{"compound": "ordered In0.875Ga0.125Se0.5S0.5", "space_group": "P3m1", "method": "DFT-LDA", "calculated largest energy gap near the Fermi level [eV]": 0.441, "calculated electronic gap between occupied and empty levels [eV]": 0.441}
{"compound": "dibismuth tetroxide (BiO2)", "space_group": "Pnna", "system": "arsenic at the bismuth position (site 1 of 2), 1-in-16 replacement", "method": "r2SCAN+D3(BJ)-ATM", "energy of substitution [eV]": 0.73}
{"compound": "orthorhombic lanthanum indium oxide", "experimental value": "volume 13.97 Å³/atom (295 K, diffraction)", "method": "DFT (PBEsol)", "volume [Å³ per atom]": 13.9}
{"compound": "(11-20) SrPdF6 surface", "space_group": "R-3m", "system": "slab thickness = 3.6 Å", "method": "DFT (PBEsol)", "specific surface energy [J/m²]": 0.19}
{"compound": "SrPb2C3O9", "space_group": "C2", "method": "MACE-MPA-0 (machine-learned potential)", "remark": "doubtful: the cell and its end members may not have kept one structure", "ΔE_mix vs. R32 PbCO3 and R32 SrCO3 [meV atom⁻¹]": 0.261}
{"compound": "tetragonal PbTiO3", "space_group": "P4mm", "system": "Fe substituting for Pb, 1 in 8", "method": "DFT (r2SCAN)", "remark": "doubtful", "net spin magnetization integrated over the cell [Bohr magnetons]": 4, "maximum spin magnetic moment on a single atom [Bohr magnetons]": 3.490}
{"compound": "Co2ZnAl3", "space_group": "P4/mmm", "method": "DFT (PBEsol)", "remark": "without LO-TO splitting", "ω_max(Γ) [1/cm]": 389}
{"compound": "LaSc2Zn", "space_group": "P4/mmm", "method": "r2SCAN+D3(BJ)", "D(E) averaged from about 0.4 eV below to about 0.4 eV above EF [states/eV per atom]": 1.119}
{"compound": "ScCuSnSe2Te", "space_group": "Cmcm", "method": "DFT (PBEsol)", "remark": "without LO-TO splitting", "ω_max(Γ) [1/cm]": 238}
{"compound": "ZrTa3Ir4Si4", "space_group": "Pm", "system": "Mo substituting for Ta (next to 6 Ir, 5 Si and 4 Ta), 1 in 6", "method": "DFT (PBEsol)", "energy of substitution [eV]": 0.78}
{"compound": "(1 1 0) Tl4InBr5 surface", "space_group": "I4/m", "system": "slab thickness = 22.0 Å", "method": "hybrid DFT (HSE06)", "ionization potential [eV]": 5.39}
{"compound": "(1 0 0) Nb2S surface", "space_group": "P4/nmm", "system": "slab thickness = 5.0 Å", "method": "DFT (PBEsol)", "D(E) averaged from about 0.2 eV below to about 0.2 eV above EF [states/eV per atom]": 0.866}
{"compound": "tristrontium diphosphide (Sr3P2)", "space_group": "P-3m1", "system": "(10-10) surface, slab thickness = 17.6 Å", "method": "DFT (PBEsol)", "specific surface energy [J/m²]": 1.09}
{"compound": "(10-11) AgCu2Sn4 surface", "space_group": "R-3m", "system": "slab thickness = 3.7 Å", "method": "SOGGA", "remark": "doubtful: it includes the strain energy of another functional's geometry", "specific surface energy [J/m²]": 0.67}
{"compound": "Ba3Sr4", "space_group": "I4/mmm", "method": "DFT (r2SCAN)", "D(E) averaged from about 0.4 eV below to about 0.4 eV above EF [states/eV per atom]": 1.423}
{"compound": "Fe4NiGa2", "space_group": "R-3m", "system": "neutral vacancy on the gallium sublattice, 28-atom cell, chemical potentials of the pure elements", "method": "PET-OMat-S (machine-learned potential)", "energy of formation [eV]": 2.04}
{"compound": "(1 0 0) Zr6MoRh surface", "space_group": "I4/mmm", "system": "slab thickness = 4.6 Å", "method": "DFT (r2SCAN)", "WF [eV]": 3.84}
{"compound": "CoPtSe4", "system": "aluminum at the cobalt position in a sheet, 1-in-6 replacement", "method": "DFT (r2SCAN)", "energy of substitution [eV]": -1.38}
{"compound": "Ca2MnBr6", "system": "2D form", "method": "DFT (r2SCAN)", "ionization potential [eV]": 6.87}
{"compound": "Ga5AlPSb5", "space_group": "P1", "system": "neutral phosphorus antisite on the gallium site (site 3 of 5), 24-atom cell, chemical potentials of the pure elements", "method": "PET-OMat-S (machine-learned potential)", "energy of formation [eV]": 1.72}
{"compound": "palladium phosphide sulfide (PdPS)", "space_group": "Pbcn", "system": "2D form, 2 ML", "method": "rVV10", "cleavage energy Ecl [J/m²]": 0.53}
{"compound": "Zr6CI12", "space_group": "R-3", "system": "neutral vacancy on the iodine sublattice (2-fold site), calculated in a cell of 38 atoms", "method": "SCAN0", "calculated largest energy gap near the Fermi level [eV]": 1.507, "calculated electronic gap between occupied and empty levels [eV]": 1.507, "net spin magnetization integrated over the cell [Bohr magnetons]": 1, "maximum spin magnetic moment on a single atom [Bohr magnetons]": 0.335}
{"compound": "SrSnS3", "space_group": "R-3", "method": "MACE-MPA-0+D3(BJ) (machine-learned potential)", "remark": "without LO-TO splitting", "ω_max(Γ) [1/cm]": 323}
{"compound": "ordered BiSbSe0.5Te2.5", "space_group": "P2/m", "method": "r2SCAN+D4", "formation energy from the elements [eV/atom]": -0.23}
{"compound": "Hf2ZrS4Te2", "space_group": "P3m1", "system": "neutral vacancy on the zirconium sublattice, calculated in a cell of 36 atoms", "method": "r2SCAN+D3(BJ)", "D(E) averaged from about 0.4 eV below to about 0.4 eV above EF [states/eV per atom]": 0.185}
{"compound": "Tl2ZrCl4Br2", "space_group": "C2/m", "system": "I substituting for Br, 1 in 8", "method": "r2SCAN+rVV10", "calculated largest energy gap near the Fermi level [eV]": 3.026, "calculated electronic gap between occupied and empty levels [eV]": 3.026}
{"compound": "(10-10) SrZn2 surface", "space_group": "P63/mmc", "system": "slab thickness = 10.0 Å", "method": "DFT (r2SCAN)", "D(E) averaged from about 0.2 eV below to about 0.2 eV above EF [states/eV per atom]": 0.576}
{"compound": "Mg3IrCu", "space_group": "Cmcm", "method": "DFT (PBEsol)", "bulk modulus B0 [GPa]": 70}
{"compound": "(0 1 0) ordered InP0.4As0.4Sb0.2 surface", "space_group": "Cm", "system": "slab thickness = 6.5 Å", "method": "HISS", "calculated Eg^dir [eV]": 1.610}
{"compound": "Sc3Ru2Ir", "system": "thin (10-10)-oriented layer, ~8 Å slab cut parallel to {211} of the cubic parent structure, with Co occupying the outermost Ir sites", "method": "hybrid DFT (HSE06)", "calculated energy gap [eV]": 0.00}
{"compound": "CrB-type zirconium monosilicide", "system": "indium at the zirconium position, 1-in-12 replacement", "method": "hybrid DFT (HSE06)", "energy of substitution [eV]": 4.32}
{"compound": "LaPtGe2", "space_group": "P21/m", "system": "Ga substituting for Ge (3-fold site), 1 in 16", "method": "PET-MAD-S 1.6 (machine-learned potential)", "energy of substitution [eV]": 0.05}